Computed values

LiSe [P-1] by r2SCAN meta-GGA → computed minimum direct band gap 1.244 eV
In2AlGaAs2Sb2 [Pm] by HSE06 hybrid DFT → computed minimum direct band gap 0.588 eV
RbClF [I4/mmm], on the lattice of CsClF by DFT (PBEsol) → computed minimum direct band gap 3.007 eV
MgTe [R-3m], -3% uniaxial strain along [11-20] by CAM-B3LYP → computed minimum direct band gap 5.637 eV [measured: unstrained MgTe (F-43m): band gap 3.5 eV (quoted in the Experimental column of Table 1)]
CoPS [Pmn21], +2% uniaxial strain along [100], other dimensions held by HSE06 hybrid DFT → computed minimum direct band gap 2.029 eV, strain energy E_s 4.744 meV atom⁻¹, axial stress under uniaxial loading (tensile positive) 5.606 GPa
ZrGeO4 [I41md], on the lattice of ZrPbO4 by M06-SX → computed minimum direct band gap 3.060 eV
ordered AlAs0.2Sb0.8 [I-4m2] by r2SCAN0 → computed minimum direct band gap 2.373 eV
RbGaH4 [F-43m] by HSE06 hybrid DFT → computed minimum direct band gap 6.102 eV
Na2Ga2Se3Te [C2], on the lattice of Ag2Ga2Se3Te by SCAN0 → computed minimum direct band gap 3.832 eV
Cd3Zn2Te5 [I-4m2] by DFT-LDA → computed minimum direct band gap 0.575 eV [measured: Zn0.40Cd0.60Te (alloy, F-43m): band gap 1.84 eV (film, 4.5 K, exciton photoluminescence plus binding energy)]
InGaAlAs3 [P3m1], -1.5% uniaxial strain along [0001] by HSE06 hybrid DFT → computed minimum direct band gap 1.083 eV
orthorhombic perovskite LaGaO3 by optB86b-vdW → computed minimum direct band gap 3.797 eV [measured: band gap 4.4 eV]
MgGeN2 [R3m] by mBJ → computed minimum direct band gap 1.270 eV [measured: MgGeN2 (Pna21): band gap 4.28 eV (film, optical transmittance)]
TlInSeI6 [I-4] by N12-SX → computed minimum direct band gap 1.910 eV
Sc2ZnGeO6 [R-3] by DD-RSH-CAM → computed minimum direct band gap 7.352 eV
AgSb3O6 [P2/m] by HSE06 hybrid DFT → computed minimum direct band gap 2.125 eV, hole effective mass m_h* harmonically averaged over directions 0.843 m₀
trigonal Se, -3% biaxial strain in the (10-10) plane by rev-vdW-DF2 → computed minimum direct band gap 0.800 eV [measured: unstrained Se (P3221): smallest direct gap 1.95 eV (at an unstated temperature)]
CsHO [Cmc2_1], +3% biaxial strain in the (001) plane, other dimensions held by DD-r2SCANH → computed minimum direct band gap 7.311 eV
CdSbS2Br [C2/m] by HSE06 hybrid DFT → computed minimum direct band gap 2.325 eV
stannite Cu2HgSiTe4 [I-42m] by DFT-LDA → computed minimum direct band gap 0.194 eV
InGa4As5 [I-4], on the lattice of InGa4P5 by r2SCAN meta-GGA → computed minimum direct band gap 1.606 eV [measured: Ga0.8In0.2As (alloy, F-43m): band gap 1.13 eV (film, 300 K, direct; epitaxial single crystal on (100) GaAs, n = 1e17-1e18 cm-3, electroreflectance)]
In4Ga2P3As3 [P3m1], at 4 GPa by HSE06 hybrid DFT → computed minimum direct band gap 1.045 eV
MgGa2GeN4 [I-42m] by RS-DDH → computed minimum direct band gap 3.731 eV
AlNbO4 [Cmmm] by RS-DDH → computed minimum direct band gap 3.371 eV